Computed values

formula & symmetry & theory & calculated direct band gap [eV] & lab value \\
\hline
lithium oxide & Fm$\bar{3}$m & HSE & 7.16 & - \\
Cu$_2$O$_5$Sn & P2$_1$/c & r²SCAN+rVV10 & 0.71 & - \\
CrVF8 & C2/m & r²SCAN+U+rVV10 & 1.42 & - \\
CdCu$_3$O$_{12}$Tc$_4$ & Im$\bar{3}$ & r²SCAN+U & 0.88 & - \\
Ni3HfO5 & Pc & r²SCAN+U & 3.60 & - \\
BaMo2O4 & Fd-3m & r²SCAN+U & 2.82 & - \\
β-strontium aluminate & P6$_3$ & HSE & 5.83 & SrAl2O4 (P21): band gap = 6.5 eV \\
CoHf$_2$O$_5$ & Cmc2$_1$ & r²SCAN+U & 3.47 & - \\